Calculated properties

* ScInN2 in Cm: MS1 electron band mass 0.25 mₑ
* Al$_2$B$_3$P$_4$As in R3m: vdW-DF-C09 electron band mass 0.38 mₑ
* Zn$_3$SbI$_3$ in Pm: DFT (PBEsol) electron band mass 0.16 mₑ
* Ag$_2$ZnI$_4$ in I$\bar{4}$: PBEsol+D3(BJ) electron band mass 0.19 mₑ
* Mg$_2$CdZnSe$_4$ in I$\bar{4}$2m: PBEsol+D3(BJ)+U electron band mass 0.14 mₑ
* Pb$_2$CdSe$_2$Te in P$\bar{3}$m1: WC electron band mass 0.21 mₑ
* defect chalcopyrite CdGa$_2$S$_4$ in I$\bar{4}$: DFT-LDA electron band mass 0.21 mₑ; vs measured: electron mass 0.21 m_e (single crystal, along c, 10 K, analysis of measured exciton spectra)
* LiAgIn$_2$Te$_4$ in I$\bar{4}$: r2SCAN meta-GGA electron band mass 0.14 mₑ
* Cd2MnSe3 in P63mc: r2SCAN meta-GGA (remark: not the ground state) electron band mass 0.10 mₑ
* Ga$_6$PAs$_5$ in C222: DFT (PBEsol) electron band mass 0.04 mₑ
* CdZnSn$_2$O$_6$ in R3: DFT (PBEsol) electron band mass 0.18 mₑ
* Na3CrH6 in R-3: PBEsol+SOC electron band mass 0.97 mₑ